First-principles data

compound, space group, system, theory, remark, result, observed
Sc5 Si3, "P6₃/mcm, #193", "Ti dopant on a Sc site (8-fold site), 10% Ti doping", TPSS, "doubtful: the average over energy may be far from the value at the Fermi level itself, and can even change the other way", electronic DOS in a window of about ±0.4 eV centered on the Fermi energy 0.744 states/eV per atom, -
Nb1 Ta10 V1, "C2/m, #12", -, rSCAN, -, electronic DOS in a window of about ±0.4 eV centered on the Fermi energy 1.282 states/eV per atom, -
C1 Ge1 Si2, "P3m1, #156", "neutral Ge-on-C antisite, supercell of 36 atoms", PBE, -, electronic DOS in a window of about ±0.4 eV centered on the Fermi energy 0.208 states/eV per atom, -
C3 Ge2 Pb1, "P3m1, #156", "neutral missing Ge atom (site 1 of 2), supercell of 24 atoms", vdW-DF-cx, -, electronic DOS in a window of about ±0.4 eV centered on the Fermi energy 0.157 states/eV per atom, -
As1 Cd1 Pd5, "P4/mmm, #123", "Pb dopant on an As site, sublattice concentration 1/4", PBE, doubtful, electronic DOS in a window of about ±0.4 eV centered on the Fermi energy 0.427 states/eV per atom, -
Ag1 Au1 In1, "F4̄3m, #216", "Pb dopant on an In site, sublattice concentration 1/8", PBEsol, -, electronic DOS in a window of about ±0.4 eV centered on the Fermi energy 0.367 states/eV per atom, -
Ge, I41/amd, "neutral O interstitial, under +0.5% of biaxial strain in the (001) plane, 32-atom cell", LDA, -, electronic DOS in a window of about ±0.4 eV centered on the Fermi energy 0.027 states/eV per atom, -
B1 Rh3 Sc1, "R3̄m, #166", -, PBEsol, -, electronic DOS in a window of about ±0.4 eV centered on the Fermi energy 0.516 states/eV per atom, -
As4 C2 Ca1 Sr1, "Pmmm, #47", -, LDA, -, electronic DOS in a window of about ±0.4 eV centered on the Fermi energy 0.223 states/eV per atom, -
Hf5C2N3, C2/m, -, rSCAN, -, electronic DOS in a window of about ±0.4 eV centered on the Fermi energy 0.211 states/eV per atom, -
Mo3ReS7Te, P3m1, -, r²SCAN+D3(BJ), -, electronic DOS in a window of about ±0.4 eV centered on the Fermi energy 0.174 states/eV per atom, -
Cl1 Y1, -, "S dopant on a Cl site in a sheet, 12.5% S doping", PBEsol, -, electronic DOS in a window of about ±0.4 eV centered on the Fermi energy 1.107 states/eV per atom, -
N2 Sn1 Ti4 Zn1, "P6̄m2, #187", "neutral Zn-on-Sn antisite, supercell of 32 atoms", LDA, -, electronic DOS in a window of about ±0.4 eV centered on the Fermi energy 0.493 states/eV per atom, -
In2PSb, P3m1, "neutral P-on-Sb antisite, 36-atom cell", PBEsol, -, electronic DOS in a window of about ±0.4 eV centered on the Fermi energy 0.062 states/eV per atom, -
AlB2-type TaB₂, "P6/mmm, #191", "neutral native B interstitial, supercell of 24 atoms", r2SCAN, -, electronic DOS in a window of about ±0.4 eV centered on the Fermi energy 0.251 states/eV per atom, -
ordered W₀.₁₂₅Mo₀.₈₇₅N, "Pmm2, #25", "neutral missing Mo atom (site 1 of 5), supercell of 32 atoms", PBEsol, -, electronic DOS in a window of about ±0.4 eV centered on the Fermi energy 0.369 states/eV per atom, -
rocksalt TiC, -, -, RPBE, -, electronic DOS in a window of about ±0.4 eV centered on the Fermi energy 0.157 states/eV per atom, -
PbSi2Ge3, Imm2, "As substituting for Ge (next to 2 Pb and 2 Si), 16.7% As", PBE, -, electronic DOS in a window of about ±0.4 eV centered on the Fermi energy 0.250 states/eV per atom, -
Nb2AlC MAX phase, P63/mmc, -, r2SCAN, -, electronic DOS in a window of about ±0.4 eV centered on the Fermi energy 0.338 states/eV per atom, -
hexagonal close-packed Li, -, -, PBEsol, -, electronic DOS in a window of about ±0.4 eV centered on the Fermi energy 0.460 states/eV per atom; intraband plasma frequency ωp (isotropic average) 6.541 eV; ab-plane unscreened plasma frequency 6.482 eV; Drude plasma frequency for light polarized along c 6.659 eV; direction-averaged resistivity scaling figure of merit (ρ0λ) 9.649 10⁻¹⁶ Ω m²; product of resistivity and electron mean free path in the ab plane 9.710 10⁻¹⁶ Ω m², "Li (Im-3m): plasma energy = 6.4 eV (by fitting optical data), plasma energy = 6.4 eV (Drude fit to optical data)"
Au, "Fm3̄m, #225", "Cu at a substitutional site, sublattice concentration 1/27", vdW-DF, doubtful, electronic DOS in a window of about ±0.4 eV centered on the Fermi energy 0.324 states/eV per atom, -
As1 Nb3 P3 Ta1, "Cm, #8", -, LDA, -, electronic DOS in a window of about ±0.4 eV centered on the Fermi energy 0.256 states/eV per atom, -
Pt4SSe3Te4, P3m1, "neutral Cu interstitial, 36-atom cell", LDA, -, electronic DOS in a window of about ±0.4 eV centered on the Fermi energy 0.374 states/eV per atom, -
Mo1 Si4 Ti2 W1, "Pmm2, #25", "Sc dopant on a Ti site (next to 4 Mo, 6 Si and 2 Ti), sublattice concentration 1/8", r2SCAN, -, electronic DOS in a window of about ±0.4 eV centered on the Fermi energy 0.418 states/eV per atom, -
SiTe2, -, "In substituting for Si in a sheet, 25% In", PBEsol, -, electronic DOS in a window of about ±0.4 eV centered on the Fermi energy 0.463 states/eV per atom, -
CuGaSSe, P3m1, -, PBE+D3(BJ), -, electronic DOS in a window of about ±0.4 eV centered on the Fermi energy 0.263 states/eV per atom, -
Se2 Te2 Ti1 W1, "P6̄m2, #187", "neutral F interstitial, supercell of 24 atoms", rev-vdW-DF2, -, electronic DOS in a window of about ±0.4 eV centered on the Fermi energy 0.469 states/eV per atom, -
Al3 Cu1, "C2/m, #12", "Ga dopant on an Al site (next to 8 Al and 4 Cu), 3.33% Ga doping", r2SCAN, -, electronic DOS in a window of about ±0.4 eV centered on the Fermi energy 0.331 states/eV per atom, -
WTaS2Se2, P3m1, "neutral Se-on-Ta antisite, 24-atom cell", optB88-vdW, -, electronic DOS in a window of about ±0.4 eV centered on the Fermi energy 0.180 states/eV per atom, -
Au2 In3 Ni2 Sn3, "P3m1, #156", -, r2SCAN, -, electronic DOS in a window of about ±0.4 eV centered on the Fermi energy 0.322 states/eV per atom, -
Ge2 Si4 W3, "Fmm2, #42", "neutral missing Si atom (next to 5 Si and 5 W), supercell of 27 atoms", rSCAN, -, electronic DOS in a window of about ±0.4 eV centered on the Fermi energy 0.323 states/eV per atom, -
Ag5 Au1, "P3̄m1, #164", "Pd dopant on an Ag site (site 2 of 3), sublattice concentration 1/20", PBEsol, doubtful, electronic DOS in a window of about ±0.4 eV centered on the Fermi energy 0.261 states/eV per atom, -